| crystal | symmetry | system | method | remark | result | lab value |
|---|---|---|---|---|---|---|
| Ti₄Nb₃Al₉ | P4/mmm, #123 | -1% equibiaxial strain in (001) | revTPSS | - | calculated bandgap 0.00 eV | - |
| W₂Re₂SSe₇ | P3m1, #156 | - | rev-vdW-DF2 | - | density of electronic states g(E) within roughly 0.4 eV on either side of the Fermi level 0.541 states/eV per atom | - |
| kalsilite (KAlSiO₄) | P6₃, #173 | (0001) biaxial strain, ε_∥ = +2%, ε_⊥ = 0 | DFT-PBEsol | - | calculated bandgap 4.36 eV | - |
| divanadium hydride (V₂H) | C222, #21 | -1.6% equibiaxial strain in (100) | PET-MAD-S 1.6 (machine-learned potential) | - | energy relative to the unstrained structure 3.988 meV atom⁻¹; average of the two in-plane principal stresses (tension taken as positive) -4.423 GPa | - |
| 2H-SiGe | - | - | DFT-r2SCAN | doubtful: it includes the strain energy of another functional's geometry | ΔH_f 0.04 eV atom⁻¹ | - |
| AuMnSb | I4̄m2, #119 | at the lattice parameters of CuMnSb | DFT-PBE | - | density of electronic states g(E) within roughly 0.4 eV on either side of the Fermi level 0.285 states/eV per atom; maximum spin magnetic moment on a single atom 3.895 μ_B | unstrained AuMnSb (F-43m): ordered moment = 4.2 μB (for Mn) |
| Sn₂SeTe | P6̄m2, #187 | - | DFT-PBE | - | V/N 30.7 Å³/atom | - |
| ZnTe | F-43m | +1% biaxial strain in the (001) plane | MACE-MPA-0 (machine-learned potential) | without LO-TO splitting | highest Γ-point phonon frequency 164 cm⁻¹ | unstrained ZnTe (F-43m): highest zone-centre phonon = 176.8 cm⁻¹ (inelastic neutron scattering at room temperature) |
| Cd₅S₄Se | Cm, #8 | +3% equibiaxial strain in (010) | AM05 | - | calculated bandgap 0.76 eV | - |
| LuBa₂Cu₃O₆ | P4/mmm, #123 | - | DFT-PBEsol | - | density of electronic states g(E) within roughly 0.4 eV on either side of the Fermi level 0.380 states/eV per atom | - |
| KScZr₂O₆ | Pmm2, #25 | at p = 6 GPa | vdW-DF2 | - | electron band mass 1.00 m₀ | - |
| Bi4Te2Se | R-3m | - | PBE+D3(BJ) | - | V/N 32.4 Å³/atom | - |
| NiMo₂ | I4/mmm, #139 | - | DFT-PBE | - | ΔH_f 0.21 eV atom⁻¹ | - |
| Al₃NbO₇ | Cmmm, #65 | - | SevenNet-0 (machine-learned potential) | - | V/N 10.9 Å³/atom | - |
| Mn₆GaBi | P6̄m2, #187 | - | DFT-PBE | - | V/N 13.6 Å³/atom | - |
| platinum ditelluride (PtTe₂) | - | two-dimensional crystal, strained +1% along both in-plane axes | optB88-vdW | - | energy relative to the unstrained structure 2.406 meV atom⁻¹; mean normal membrane stress (tension positive) 0.807 N/m | - |
| Li2Mn3GaO8 | R-3m | - | SevenNet-l3i5 (machine-learned potential) | - | V/N 10.5 Å³/atom | - |
| germanium selenide (GeSe) | - | two-dimensional crystal, strained +1.5% along both in-plane axes | DFT-PBE | - | E_vac − E_CBM 3.77 eV | - |
| ReMo3S8 | Imm2 | - | GFN1-xTB (tight binding) | doubtful: it relaxed to a cell whose proportions differ from the given one's by over 8% | V/N 17.7 Å³/atom | - |
| CsAgCl₂ | P3̄m1, #164 | - | DFT-r2SCAN | - | calculated density 4.371 g/cm³; mean nearest-neighbour distance 2.979 Å; lattice constant a 4.244 Å; length of lattice vector c 7.589 Å; mean Cs-site bond distance (CN = 8) 3.504 Å | - |
| Ba2LaNbO6 | Fm-3m | - | PBE0 | - | calculated bandgap 5.16 eV | - |
| brownmillerite Sr₂ScFeO₅ | - | - | PBE+U | - | ΔH_f -3.02 eV atom⁻¹ | - |
| IF3 | Cmc21 | +3% shear strain between [001] and [010] | revTPSS | - | electron band mass 2.89 m₀ | - |
| aluminum niobate (AlNbO₄) | P4̄2₁m, #113 | - | DFT-PBEsol | - | calculated bandgap 2.73 eV | - |
| Ba₂ZrPbO₆ | Fm3̄m, #225 | at p = 5 GPa | DFT-PBE | - | ⟨ε_∞⟩ 5.172; isotropically averaged refractive index n(λ → ∞) 2.274; extraordinary minus ordinary refractive index 0.000 | - |
| CoNiGe2 | Pmc21 | +2% biaxial strain in the (100) plane | DFT-r2SCAN | - | calculated bandgap 0.00 eV | - |
| InS | P63/mmc | on the lattice of InSe | PBE+D3(BJ) | - | elastic tensor component C13 1.87 GPa; elastic tensor component C33 5.67 GPa; elastic tensor component C44 5.20 GPa | - |
| HfGeSi₂O₈ | I4̄m2, #119 | - | revPBE | - | electron band mass 0.37 m₀ | - |
| Hf₃Zr₄C₂N₅ | I4mm, #107 | +1.6% equibiaxial strain in (001) | PET-MAD-S 1.6 (machine-learned potential) | - | V/N 12.5 Å³/atom | - |
| Pt₃NiSi₄ | Cmc2₁, #36 | - | DFT-PBEsol | - | lattice constant a 7.054 Å; lattice parameter b 11.74 Å; length of lattice vector c 5.477 Å; calculated density 11.07 g/cm³; mean nearest-neighbour distance 2.365 Å; shortest Ni nearest-neighbour distance 2.342 Å | - |
| MoFeB2 | Pmc21 | - | RPBE | - | ΔH_f -0.37 eV atom⁻¹ | - |
| ZrSnS₄ | - | two-dimensional crystal, uniaxially strained in-plane by +2.4%, normal to a shortest lattice vector | PET-MAD-S 1.6 (machine-learned potential) | - | softest optical mode frequency at q = 0 (negative if unstable) 55.69 cm⁻¹ | - |